Computed values

Calculations on Sn₂Si₄C₅Ge (space group #6) with PET-OMAD-S (machine-learned potential) (remark: without LO-TO splitting) yield a highest optical phonon frequency at Γ of 816 cm^-1.
Calculations on stannite CZTSe (+1.5% biaxial strain in the (100) plane) with DFT (PBE) (remark: without LO-TO splitting) yield a highest optical phonon frequency at Γ of 210 cm^-1. In experiments on unstrained Cu2ZnSnSe4 (I-4), the highest zone-centre phonon is 236 cm⁻¹ (powder, Raman).
With DFT (PBEsol), we obtain for Ba₂SnTiO₆ (space group #225) (remark: without LO-TO splitting) a highest optical phonon frequency at Γ of 751 cm^-1.
Calculations on KLaTi₂O₆ (space group #123) (+2.4% biaxial strain in the (001) plane) with GW (G0W0 from PBEsol) yield a calculated E_gap of 3.19 eV.
With DFT (LDA), we obtain for Cu₂InAlO₄ (space group #12) (-1.6% uniaxial strain along [010]) (remark: doubtful) a hole conductivity effective mass (directional harmonic mean) of 2.034 m₀.
With PBE+U, we obtain for Mn₂FeAs₂O₈ (space group #14) a lattice constant a of 5.512 Å, a lattice parameter b of 8.757 Å, a cell length c of 9.421 Å and a conventional unit-cell parameter β of 120.9 °.
Calculations on Hf4S2Se3Te3 (space group P3m1) with PBE+D3(BJ) yield a formation energy of -1.22 eV per atom.
Calculations on TmNi₉Sn₂ (space group #127) with DFT (PBE) yield a formation energy of -0.24 eV per atom.
With DFT (PBE), we obtain for Si3Ge2Sn (space group P3m1) (+2% uniaxial strain along [1-100]) a lattice constant a of 4.114 Å, a cell length c of 9.986 Å, a crystal density of 4.002 g/cm3, an average nearest-neighbor distance of 2.454 Å, a smallest first-neighbour distance of germanium of 2.405 Å and a d_max from Ge to its first coordination shell of 2.586 Å.
Calculations on quartz-type germanium dioxide with DFT (LDA) yield a formation energy of -1.85 eV per atom. Measurements on it find a formation enthalpy of -551 kJ/mol (hexagonal, 298 K).
With DFT (PBEsol), we obtain for KMgP (space group #129) (-3% biaxial strain in the (110) plane) a lowest Γ-point phonon frequency excluding acoustic modes (imaginary reported as negative) of 104.1 cm^-1, a mean high-frequency relative permittivity of 6.075 and an isotropically averaged refractive index n(λ → ∞) of 2.465.
Calculations on AuAl (space group Pnma) (on the lattice of AuGa) with DFT (PBEsol) yield an average nearest-neighbor distance of 2.607 Å and an average of the 8 shortest interatomic distances from the Al site of 2.734 Å.